DFT results

intermetallic CaNiPt$_{2}$Al$_{2}$ in No. 65 by HSE06 → longitudinal sound velocity v$_{l}$ (polycrystalline) 5.153 km s⁻¹, speed of sound (shear waves, polycrystal) 2.974 km s⁻¹, Debye temperature (elastic) 385.1 K
Ag$_{2}$Al$_{2}$Se$_{2}$TeS in No. 1 by PBEsol → longitudinal sound velocity v$_{l}$ (polycrystalline) 3.640 km s⁻¹, speed of sound (shear waves, polycrystal) 1.834 km s⁻¹, Debye temperature (elastic) 211.2 K
HgMg3TeSe3 in Amm2 by LDA → longitudinal sound velocity v$_{l}$ (polycrystalline) 3.728 km s⁻¹, speed of sound (shear waves, polycrystal) 1.737 km s⁻¹, Debye temperature (elastic) 193.3 K
Zn$_{2}$CdHgS$_{3}$Se in No. 38 by PBEsol → longitudinal sound velocity v$_{l}$ (polycrystalline) 4.129 km s⁻¹, speed of sound (shear waves, polycrystal) 2.014 km s⁻¹, Debye temperature (elastic) 237.8 K
intermetallic ZrCu$_{2}$Zn in No. 225 by PET-OMAD-S (machine-learned potential) → longitudinal sound velocity v$_{l}$ (polycrystalline) 4.585 km s⁻¹, speed of sound (shear waves, polycrystal) 2.033 km s⁻¹, Debye temperature (elastic) 281.1 K
rock-salt RbI in Fm-3m by PET-OMAD-S (machine-learned potential) → longitudinal sound velocity v$_{l}$ (polycrystalline) 2.202 km s⁻¹, speed of sound (shear waves, polycrystal) 1.169 km s⁻¹, Debye temperature (elastic) 106.6 K; vs experiment: longitudinal speed of sound 2.24 km/s (B1, polycrystal), transverse speed of sound 1.2 km/s (at 298 K), Debye temperature 103 K
MoFeCoPb in F-43m by PET-OMat-S (machine-learned potential) → longitudinal sound velocity v$_{l}$ (polycrystalline) 4.020 km s⁻¹, speed of sound (shear waves, polycrystal) 1.638 km s⁻¹, Debye temperature (elastic) 224.0 K
intermetallic MgPt$_{6}$Ag in No. 225 by PET-OMAD-S (machine-learned potential) → longitudinal sound velocity v$_{l}$ (polycrystalline) 4.281 km s⁻¹, speed of sound (shear waves, polycrystal) 2.078 km s⁻¹, Debye temperature (elastic) 281.3 K
intermetallic Ti$_{7}$In in No. 225 by PET-MAD-S 1.6 (machine-learned potential) → longitudinal sound velocity v$_{l}$ (polycrystalline) 5.640 km s⁻¹, speed of sound (shear waves, polycrystal) 3.085 km s⁻¹, Debye temperature (elastic) 393.6 K
Rb3Sc3TeSe5 in Cm by PBEsol → longitudinal sound velocity v$_{l}$ (polycrystalline) 4.007 km s⁻¹, speed of sound (shear waves, polycrystal) 2.324 km s⁻¹, Debye temperature (elastic) 254.0 K
intermetallic MgYPdAg in No. 216 by SevenNet-l3i5 (machine-learned potential) → longitudinal sound velocity v$_{l}$ (polycrystalline) 3.751 km s⁻¹, speed of sound (shear waves, polycrystal) 1.370 km s⁻¹, Debye temperature (elastic) 169.4 K
intermetallic Sc$_{6}$NiPd$_{2}$Zn$_{3}$ in No. 65 by PBEsol → longitudinal sound velocity v$_{l}$ (polycrystalline) 5.196 km s⁻¹, speed of sound (shear waves, polycrystal) 2.738 km s⁻¹, Debye temperature (elastic) 352.1 K
AlIn$_{3}$S$_{2}$Se$_{4}$ in No. 1 by PBEsol → longitudinal sound velocity v$_{l}$ (polycrystalline) 3.078 km s⁻¹, speed of sound (shear waves, polycrystal) 1.780 km s⁻¹, Debye temperature (elastic) 196.2 K
Cu6Se3S in R3 by PBEsol → longitudinal sound velocity v$_{l}$ (polycrystalline) 4.143 km s⁻¹, speed of sound (shear waves, polycrystal) 1.827 km s⁻¹, Debye temperature (elastic) 244.9 K
intermetallic RhCuAg$_{4}$ in No. 47 by PBEsol → longitudinal sound velocity v$_{l}$ (polycrystalline) 4.298 km s⁻¹, speed of sound (shear waves, polycrystal) 1.960 km s⁻¹, Debye temperature (elastic) 265.2 K
Sr$_{2}$LaFe$_{2}$RuO$_{9}$ in No. 164 by PBEsol → longitudinal sound velocity v$_{l}$ (polycrystalline) 6.846 km s⁻¹, speed of sound (shear waves, polycrystal) 3.764 km s⁻¹, Debye temperature (elastic) 555.2 K
intermetallic NbPtGa in No. 216 by PET-OMAD-S (machine-learned potential) → longitudinal sound velocity v$_{l}$ (polycrystalline) 4.781 km s⁻¹, speed of sound (shear waves, polycrystal) 2.429 km s⁻¹, Debye temperature (elastic) 309.1 K
intermetallic Ta$_{4}$V$_{4}$Al$_{3}$Sn in No. 10 by PBEsol → longitudinal sound velocity v$_{l}$ (polycrystalline) 5.618 km s⁻¹, speed of sound (shear waves, polycrystal) 3.161 km s⁻¹, Debye temperature (elastic) 419.1 K
LaYAgZn in F-43m by PET-OMat-S (machine-learned potential) → longitudinal sound velocity v$_{l}$ (polycrystalline) 3.581 km s⁻¹, speed of sound (shear waves, polycrystal) 1.813 km s⁻¹, Debye temperature (elastic) 205.1 K
FrAsN$_{2}$ in No. 227 by PBEsol → longitudinal sound velocity v$_{l}$ (polycrystalline) 5.067 km s⁻¹, speed of sound (shear waves, polycrystal) 3.023 km s⁻¹, Debye temperature (elastic) 385.3 K
cobalt hafnium zirconium germanide (Co$_{4}$HfZrGe$_{4}$) in No. 65 by HSE06 → longitudinal sound velocity v$_{l}$ (polycrystalline) 5.833 km s⁻¹, speed of sound (shear waves, polycrystal) 3.267 km s⁻¹, Debye temperature (elastic) 447.7 K
Ru4AlGa3 in Im-3m by LDA → longitudinal sound velocity v$_{l}$ (polycrystalline) 6.199 km s⁻¹, speed of sound (shear waves, polycrystal) 3.291 km s⁻¹, Debye temperature (elastic) 465.4 K
intermetallic Mo$_{6}$PtCu in No. 200 by PET-OMAD-S (machine-learned potential) → longitudinal sound velocity v$_{l}$ (polycrystalline) 5.759 km s⁻¹, speed of sound (shear waves, polycrystal) 2.972 km s⁻¹, Debye temperature (elastic) 403.5 K
La2GaSi2 in Immm by PBEsol → longitudinal sound velocity v$_{l}$ (polycrystalline) 4.613 km s⁻¹, speed of sound (shear waves, polycrystal) 2.631 km s⁻¹, Debye temperature (elastic) 307.7 K